Simulation summary

Q: What does r²SCAN give for As substituting for S (site 3 of 5) in a sheet of Hf2Zr2S5Te3 (1 in 15)?
A: The work function is 5.59 eV.

Task: estimate the LDA result for a nanosheet of monoclinic OsTlOCl₄ [C2/m] (2-layer stack).
Answer: work function 6.49 eV

Task: estimate the HSE result for a (100) slab of monoclinic SbTeSe [C2/m] (d_slab = 6.3 Å).
Answer: work function 5.52 eV

Task: estimate the GGA-PBEsol result for a (010) slab of monoclinic lanthanum arsenide (LaAs₂) [P2₁/c] (d_slab = 6.8 Å) (remark: doubtful).
Answer: work function 4.12 eV

Q: What does optB88-vdW give for a (010) slab of orthorhombic strontium calcium gallium germanide (Sr₂CaGa₂Ge₂) [Immm] (d_slab = 6.9 Å)?
A: The work function is 3.46 eV.

Task: estimate the HISS result for a (110) slab of tetragonal Sc-Ru-Pd compound Sc₄RuPd₃ [P4/mmm] (d_slab = 4.5 Å).
Answer: work function 3.55 eV

Task: estimate the HSE result for a (010) slab of orthorhombic titanium germanide (Ti₃Ge) [Cmcm] (d_slab = 9.1 Å).
Answer: work function 4.52 eV

Task: estimate the GGA-PBEsol result for a (001) slab of tetragonal tantalum nickel phosphide (TaNi₄P₂) [P4₂/mnm] (d_slab = 8.7 Å).
Answer: work function 4.82 eV

Task: estimate the LDA result for the (11-20) surface of SrRhAs [P63/mmc] (6.2 Å film).
Answer: work function 2.94 eV

Q: What does r²SCAN give for a (311) slab of L12 Ni₃Si (d_slab = 4.2 Å)?
A: The work function is 4.90 eV.

Q: What does HSE give for the (001) surface of rock-salt InSe [Fm-3m] (14.5 Å film)?
A: The work function is 4.24 eV.
In the lab, InSe (R3m) shows a work function of 4.5 eV ((001) face, XPS secondary-electron cutoff).

Task: estimate the r²SCAN result for a (112̄0) slab of rhombohedral Ca-Zn compound CaZn [R3̄m] (d_slab = 8.7 Å).
Answer: work function 3.24 eV

Task: estimate the r²SCAN result for a (100) slab of orthorhombic Hf-Zr-Mn compound Hf₃Zr₂Mn [Cmmm] (d_slab = 4.9 Å).
Answer: work function 3.73 eV

Q: What does TASK give for a (111) slab of cubic Ba-Bi compound BaBi₃ [Pm3̄m] (d_slab = 11.7 Å)?
A: The work function is 2.64 eV.

Task: estimate the HISS result for a (110) slab of cubic Rh-Co-Zn-Sn compound RhCoZnSn [F4̄3m] (d_slab = 4.3 Å) (remark: doubtful).
Answer: work function 4.45 eV

Task: estimate the HISS result for a (111) slab of cubic lanthanum indium nitride (La₆In₂N) [Fm3̄m] (d_slab = 11.6 Å).
Answer: work function 3.10 eV